{"compound": "Mg4GeO6", "space_group": "R-3m", "method": "hybrid DFT (HSE06)", "theoretical minimum direct band gap [eV]": 5.22, "theoretical energy gap including spin-orbit interaction [eV]": 5.22, "density [g/cm^3]": 3.87, "signed distance to the hull of all other phases (positive above) [meV/atom]": 103}
{"compound": "Zn2CoS3", "space_group": "I-4m2, #119", "method": "hybrid DFT (HSE06)", "theoretical minimum direct band gap [eV]": 3.34}
{"compound": "SnNb2Te4", "space_group": "P21/c", "method": "hybrid DFT (HSE06)", "theoretical minimum direct band gap [eV]": 0.21}
{"compound": "LuAlO3", "space_group": "P6_3cm, #185", "method": "hybrid DFT (HSE06)", "theoretical minimum direct band gap [eV]": 5.63, "theoretical energy gap including spin-orbit interaction [eV]": 5.61}
{"compound": "K2Ba6Cd7Sn9Ge30", "space_group": "R3, #146", "method": "hybrid DFT (HSE06)", "theoretical minimum direct band gap [eV]": 0.69}
{"compound": "BaGa2SnO6", "space_group": "C2/m, #12", "method": "hybrid DFT (HSE06)", "theoretical minimum direct band gap [eV]": 5.03, "density [g/cm^3]": 5.48, "signed distance to the hull of all other phases (positive above) [meV/atom]": 61}
{"compound": "MgTa2N4", "space_group": "Cmcm", "method": "hybrid DFT (HSE06)", "theoretical minimum direct band gap [eV]": 1.91, "density [g/cm^3]": 9.50, "signed distance to the hull of all other phases (positive above) [meV/atom]": 100}
{"compound": "InO", "space_group": "Pbca", "method": "hybrid DFT (HSE06)", "theoretical minimum direct band gap [eV]": 1.82, "theoretical energy gap including spin-orbit interaction [eV]": 1.82}
{"compound": "cristobalite-type BPO4", "space_group": "I-4, #82", "method": "r2SCAN+rVV10", "theoretical minimum direct band gap [eV]": 8.52}
{"compound": "β-K2SO4-type Rb2ZnBr4", "method": "hybrid DFT (HSE06)", "theoretical minimum direct band gap [eV]": 4.95, "theoretical energy gap including spin-orbit interaction [eV]": 4.86}
{"compound": "scheelite-type PbWO4", "experiment": "optical gap = 4.2 eV (room-temperature reflectance maximum), band gap = 4.7 eV (thermoluminescence and photocurrent)", "method": "hybrid DFT (HSE06)", "theoretical minimum direct band gap [eV]": 4.54, "theoretical energy gap including spin-orbit interaction [eV]": 4.16}
{"compound": "Cu6Mn2S5", "space_group": "Cc, #9", "method": "hybrid DFT (HSE06)", "theoretical minimum direct band gap [eV]": 1.95}
{"compound": "LiCuO2", "space_group": "I4_1/amd, #141", "method": "r2SCAN+U", "theoretical minimum direct band gap [eV]": 1.23}
{"compound": "KGaBiSb2As", "space_group": "Pnma", "method": "hybrid DFT (HSE06)", "theoretical minimum direct band gap [eV]": 0.85}
{"compound": "NH4In4Br5", "space_group": "P-4, #81", "method": "r2SCAN+rVV10", "theoretical minimum direct band gap [eV]": 1.89}
{"compound": "LiNbO3-type MgGeO3", "experiment": "MgGeO3 (Pbca): optical gap = 5.68 eV (polycrystal, 295 K, diffuse reflectance)", "method": "r2SCAN+U", "theoretical minimum direct band gap [eV]": 3.68}
{"compound": "MgBe2H6", "space_group": "P-31m, #162", "method": "DFT (r2SCAN)", "theoretical minimum direct band gap [eV]": 4.01}
{"compound": "Bi2PTe3I3", "space_group": "P31m", "method": "hybrid DFT (HSE06)", "theoretical minimum direct band gap [eV]": 1.53}
{"compound": "SnGe2Te3", "space_group": "Cm, #8", "method": "hybrid DFT (HSE06)", "theoretical minimum direct band gap [eV]": 0.67}
{"compound": "Al5AsP4", "space_group": "Cmc2_1, #36", "method": "hybrid DFT (HSE06)", "theoretical minimum direct band gap [eV]": 2.87}
{"compound": "RbWSbO6", "space_group": "P4_122, #91", "method": "hybrid DFT (HSE06)", "theoretical minimum direct band gap [eV]": 4.13}
{"compound": "KCuTe2Se2", "space_group": "P2_12_12_1, #19", "method": "hybrid DFT (HSE06)", "theoretical minimum direct band gap [eV]": 1.47, "theoretical energy gap including spin-orbit interaction [eV]": 1.34}
{"compound": "perovskite NaMnF3", "method": "r2SCAN+U", "theoretical minimum direct band gap [eV]": 3.98}
{"compound": "CaSn4Te5", "space_group": "I4/mmm, #139", "method": "hybrid DFT (HSE06)", "theoretical minimum direct band gap [eV]": 0.53}
{"compound": "As2S3", "space_group": "P6_3cm, #185", "experiment": "As2S3 (phase not stated): smallest direct gap = 2.9 eV (single crystal, 10 K, strong direct-transition edge, optical absorption)", "method": "hybrid DFT (HSE06)", "theoretical minimum direct band gap [eV]": 2.82}
{"compound": "diaspore (AlO(OH))", "space_group": "Pnma", "method": "hybrid DFT (HSE06)", "theoretical minimum direct band gap [eV]": 7.63}
{"compound": "NbNOF6", "space_group": "P-1, #2", "method": "r2SCANh", "theoretical minimum direct band gap [eV]": 4.63, "density [g/cm^3]": 3.14, "signed distance to the hull of all other phases (positive above) [meV/atom]": -76}
{"compound": "Ca5Sb2Te2", "space_group": "Cmce, #64", "method": "hybrid DFT (HSE06)", "theoretical minimum direct band gap [eV]": 1.25}
{"compound": "LaAl3Sn2O8", "space_group": "Pn-3m, #224", "method": "DFT (r2SCAN)", "theoretical minimum direct band gap [eV]": 3.06}
{"compound": "NbSe2I2", "space_group": "C2/m, #12", "method": "hybrid DFT (HSE06)", "theoretical minimum direct band gap [eV]": 1.91}
{"compound": "WSb2O6", "space_group": "Cmce, #64", "system": "no spin", "experiment": "WSb2O6 (P-1): band gap = 2.38 eV (nanostructure, UV-vis absorption edge of a suspension)", "method": "DFT (r2SCAN)", "theoretical minimum direct band gap [eV]": 1.05}
{"compound": "CrZrV2O6", "space_group": "R3", "method": "hybrid DFT (HSE06)", "theoretical minimum direct band gap [eV]": 1.15}